DFT results

When tetragonal LaBi2O4Cl (P4/mmm, tetragonal) is calculated with AM05, the onset of strong absorption (10 per μm) is 3.504 eV, the reflectance at 589 nm is 20.33 %, the refractive index at 589 nm is 2.640, the extinction coefficient at 589 nm is 0.066, the refractive index at 193 nm is 1.890 and the extinction coefficient at 193 nm is 1.998.
We ran M05-2X on hexagonal La3CuPbS7 (P63, hexagonal) and found that its calculated band gap is 4.09 eV.
We ran r²SCAN on Hf5Au3 (P4/mmm) (+1.5% shear strain between [110] and [001]) and found that its mean distance to the nearest neighbour is 2.915 Å, its shortest distance from Hf to its first shell of neighbours is 2.894 Å and its longest distance from Hf to its first shell of neighbours is 3.232 Å.
When orthorhombic Co2Ag2Sn3 (Amm2, orthorhombic) is calculated with HSE06, the density of states within about 0.2 eV of the Fermi level is 0.291 states/eV per atom, the spin polarisation near the Fermi level is 9.08 % and the largest spin moment on one atom is 1.907 μB.
We ran LDA (VWN) on Cu3N (Pm-3m) (+5.4% shear strain between [001] and [110]) and found that its calculated band gap is 0.00 eV. Experiment gives unstrained Cu3N (anti-ReO3, Pm-3m) an optical gap of 1.92 eV (UV-vis absorption).
We ran LDA on ε-TaN (P-62m, hexagonal) (strained +2.4% in shear between [1-100] and [11-20]) and found that its density of states within about 0.2 eV of the Fermi level is 0.106 states/eV per atom.
When orthorhombic AuCu4In (Cmmm, orthorhombic) (at the lattice parameters of AuAg4In) is calculated with AM05, the density of states within about 0.2 eV of the Fermi level is 0.324 states/eV per atom.
We ran r²SCANh on rhombohedral SrB2PbO6 (R-3, rhombohedral) (+3% isotropic strain within the (0001) plane) and found that its calculated smallest direct gap is 3.875 eV.
We ran r²SCAN on tetragonal PdNiInBi (P4mm, tetragonal) and found that its calculated band gap is 0.00 eV.
We ran PET-OMat-S (machine-learned potential) on CaPdP (Pmc21) and found that its shear modulus (Hill average) is 39.49 GPa, its Young's modulus (Hill average) is 101.5 GPa, its highest zone-centre vibration of the computed cell is 400.1 cm⁻¹, its Poisson's ratio (Hill average) is 0.286, its longitudinal speed of sound in a polycrystal is 5.203 km/s and its transverse speed of sound in a polycrystal is 2.850 km/s.
We ran PBEsol on Ca2Sn2SeS3 (I4/mmm) and found that its volume is 23.9 Å³/atom.
When ilmenite-type ZnGeO3 (R-3) (+4.5% shear strain between [1-100] and [0001]) is calculated with PBEsol (remark: doubtful), the hole mass (harmonic mean over directions) is 2.325 m_e.
We ran HSE06 on rhombohedral HgIn4Sb4Te (R3m, rhombohedral) (at the lattice parameters of HgIn4As4Te) and found that its calculated smallest direct gap is 1.053 eV.
We ran PBEsol+SOC on TiIr (P4/mmm) and found that its density of states within about 0.2 eV of the Fermi level is 0.986 states/eV per atom.
When HfRuGe (P-6m2) is calculated with revTPSS, the density of states within about 0.2 eV of the Fermi level is 0.660 states/eV per atom and the mean Fermi velocity is 4.604 10⁵ m/s.
We ran r²SCAN+D3(BJ) on monoclinic C6H4BrNO (P21, monoclinic) and found that its lattice constant a is 7.451 Å, its lattice constant b is 3.828 Å, its lattice constant c is 11.29 Å, its density is 2.002 g/cm³, its mean distance to the nearest neighbour is 1.213 Å and its β of the conventional cell is 106.6 °. Experimentally, C6H4BrNO (P21) has a = 6.436, b = 3.837, c = 12.878 Å (single crystal, 100 K, single-crystal diffraction, on the paper's own axes).